r2SCAN+SOC gives Ga₃SbNAs₃ (Pmm2) (cell parameters taken from Ga₃AlNAs₃) a density of states within about 0.2 eV of the Fermi level of 0.392 states/eV per atom. PBEsol predicts that AlB5N6 (P3m1) (+1.5% biaxial strain in the (0001) plane) has a volume of 6.8 Å³/atom. PBEsol+SOC gives Zn₂Co₂N (P4/mmm) a density of states within about 0.4 eV of the Fermi level of 0.682 states/eV per atom, a largest spin moment on one atom of 0.613 μB and a largest orbital moment on one atom, in size of 0.006 μB. HSE03 gives Ni3Si (Pm-3m) (-1% uniaxial strain along [110]) (remark: without LO-TO splitting) a highest zone-center phonon of 339 cm-1. PBEsol predicts that ordered Mo₀.₇₅W₀.₂₅ (Pm3̄n) (cell parameters taken from Ta₃W) has an electron-phonon coupling constant λ of 0.393 and an electrons' mean free path at 300 K of 5.652 nm. r2SCAN gives LiInSi₂O₆ (C222) a volume of 14.3 Å³/atom. In the lab, LiInSi2O6 (C2/c) shows a volume of 11.19 Å³/atom (diffraction). LDA predicts that Lu₂Si₂O₇ (lutetium pyrosilicate) (C2/m) has a formation energy of -3.51 eV/atom. r2SCAN predicts that Zr₂Ti₂GeSi (P4mm) (biaxially strained by +1% in the (001) plane) has a volume of 18.1 Å³/atom. r2SCAN predicts that Ti₄Mo₃Cu (Pmmm) has a formation energy of -0.08 eV/atom. PBEsol predicts that Ag₂B (Immm) has a volume of 14.1 Å³/atom. r2SCAN+rVV10 predicts that TiMoS₃Se (Cm) has a density of states within about 0.2 eV of the Fermi level of 0.544 states/eV per atom. PBE0-1/3 predicts that GaAl₃Sb₃As (Pmm2) (biaxially strained by +1.5% in the (100) plane) has a lowest optical phonon at the zone centre (negative if imaginary) of 68.49 cm⁻¹. PBEsol gives BiSbF₆ (Amm2) a volume of 13.7 Å³/atom. LAK gives HfPt₂Ni (P4/mmm) (remark: doubtful: it includes the strain energy of another functional's geometry) a formation energy of -0.93 eV/atom. CHGNet 0.3.0 (machine-learned potential) predicts that SrLu₂S₂H₄ (I4/mmm) (remark: without LO-TO splitting) has a highest zone-center phonon of 1167 cm-1. r2SCAN+D3(BJ) gives rhombohedral antimony telluride (R3̄m) ([112̄0]–[0001] shear strain: +1.2%) a mean distance to the nearest neighbour of 3.027 Å, a shortest distance from Sb to its first shell of neighbours of 2.994 Å and a longest distance from Sb to its first shell of neighbours of 3.167 Å. r2SCAN predicts that Cu₂HgGeS₂Te₂ (Fmm2) (biaxially strained by -0.8% in the (010) plane) has a volume of 23.9 Å³/atom. r2SCAN+D3(BJ) gives MgZn₅Te₂Se₄ (Cm) a computed band gap of 1.28 eV. r2SCAN predicts that cubic BAs (F-43m) (+3.6% shear strain between [110] and [001]) (remark: without LO-TO splitting) has a highest zone-center phonon of 718 cm-1. Experimentally, unstrained BAs (zinc blende, F-43m) has a highest zone-centre phonon of 698 cm⁻¹ (single crystal, 294 K, Raman spectroscopy). PBEsol gives KIrS₂ (P3̄m1) a formation energy of -0.77 eV/atom. SCAN+rVV10 predicts that SnGeSi (P3̄m1) has a density of states within about 0.2 eV of the Fermi level of 0.031 states/eV per atom. HSE06 predicts that hexagonal tungsten disilicide has a computed band gap of 0.38 eV. In the lab, WSi2 (hexagonal, P6222) shows a band gap of 0.4 eV (film, from temperature dependence of resistivity, resistivity versus temperature). PBEsol predicts that B₂PAs (I4̄2d) has a volume of 12.5 Å³/atom. MACE-MPA-0+D3(BJ) (machine-learned potential) predicts that BiTaO₄ (bismuth tantalate) (Pnc2) has a volume of 13.9 Å³/atom. Experiment gives BiTaO4 (Pnna) a volume of 13.72 Å³/atom (diffraction).